First-principles data

Co₂NiGa₃ (P4/mmm) by PBEsol → volume 12 Å³/atom
wolframite InTaO₄, In-site Hg (Hg_In), sublattice concentration 1/8 by PBEsol → substitution energy 4.9 eV
(001) Ag₄Al₃ surface (C2/m), 13.0 Å thick by HSE12s (remark: doubtful: it includes the strain energy of another functional's geometry) → E_surf 0.8 J/m2
(100) Cu₂AlBSe₄ surface (I4̄), 13.4 Å thick by PBEsol → E_surf 0.9 J/m2
Mo3N2 (R-3c), (10-11) surface, 4.2 Å film by r²SCAN+SOC (remark: doubtful: it includes the strain energy of another functional's geometry) → E_surf 2.1 J/m2
In₃GaSe₃S (Pmc2₁) by rVV10 (remark: without LO-TO splitting) → highest-frequency Γ mode without LO–TO splitting 274 cm⁻¹
Ca₃Ni₃Ga₈ (P1̄), Ga-site Si (Si_Ga) (7-fold site), sublattice concentration 1/16 by HISS → DOS near E_F (about ±0.4 eV) 0.236 states/eV per atom
CaPdSn2 (Cmcm) by SOGGA → DOS near E_F (about ±0.4 eV) 0.364 states/eV per atom
Fe₃Ni₂ (Pmna) by LDA → net magnetization 1.8 Bohr magnetons per atom [experiment: Fe0.6Ni0.4 (alloy, Fm-3m): saturation moment per atom = 1.82 μB]
Nb₅Cu₄Si₄ (I4/m), Cu-site Pd (Pd_Cu), sublattice concentration 1/12 by HSE06 → substitution energy -0.7 eV
La2Ni4AlP3 (P-4m2), Hg substituting for Al, 1 in 4 by MS-B86bl → DOS near E_F (about ±0.4 eV) 0.557 states/eV per atom
diamond-cubic Ge (Fd-3m) by r²SCAN0 → theoretical widest band gap in the vicinity of the Fermi level 1.889 eV, theoretical gap between the highest occupied and lowest unoccupied levels 1.889 eV
In₃Ga₅Se₄S₄ (P1), S-site P (P_S) (site 2 of 4), sublattice concentration 1/8 by rVV10 → length of lattice vector a 3.872 Å, lattice parameter b 6.738 Å, lattice constant c 16.22 Å, average of the 3 shortest interatomic distances from the doping site 2.433 Å, change in cell volume per atom -0.691 %
VCuGa₂ (P4/mmm) by HSE12s → DOS near E_F (about ±0.4 eV) 0.231 states/eV per atom
Cs2TlMnCl6, (110) film, about 8 Å thick (on the ordered crystal's own axes), with F for the outermost Cl by r2SCAN → ionisation energy 5.9 eV
(101̄0) ScV₂B₆ surface (P6/mmm), 18.1 Å thick by r²SCAN+D3(BJ)-ATM → E_vac − E_F 5.5 eV
Sc4AlN3 (P63/mmc) by SOGGA → DOS near E_F (about ±0.4 eV) 0.279 states/eV per atom
scrutinyite (PbO₂), Pb-site Zn (Zn_Pb), sublattice concentration 1/8 by mBEEF → net magnetic moment of the simulation cell (spin only) 2.031 Bohr magnetons, largest local magnetic moment (spin contribution) 0.503 Bohr magnetons
Au₂Cu₄Sn₅Bi (P3m1), neutral Sn vacancy (V_Sn) (site 3 of 5), 36-atom supercell, referenced to the pure elements by r2SCAN → formation energy E_f 1.2 eV
(101̄0) Nb₆CN₂ surface (P3̄1m), 13.8 Å thick by r²SCAN+SOC → DOS near E_F (about ±0.2 eV) 0.570 states/eV per atom
Mg₁₂PdIn₃ (P4/mmm) by LDA (remark: doubtful: it includes the strain energy of another functional's geometry) → E_form -0.2 eV atom⁻¹
2H-AgAlO₂ by optPBE-vdW → theoretical widest band gap in the vicinity of the Fermi level 1.512 eV, theoretical gap between the highest occupied and lowest unoccupied levels 1.512 eV [experiment: AgAlO2 (Pna21): band gap = 2.83 eV]
HfFe₄Al (F4̄3m), neutral Hf vacancy (V_Hf), 24-atom supercell, referenced to the pure elements by WC (remark: doubtful: it includes the strain energy of another functional's geometry) → formation energy E_f 4.4 eV
(100) TiNbO₄ surface (Pmma), 5.8 Å thick by r2SCAN → largest local magnetic moment (spin contribution) 0.245 Bohr magnetons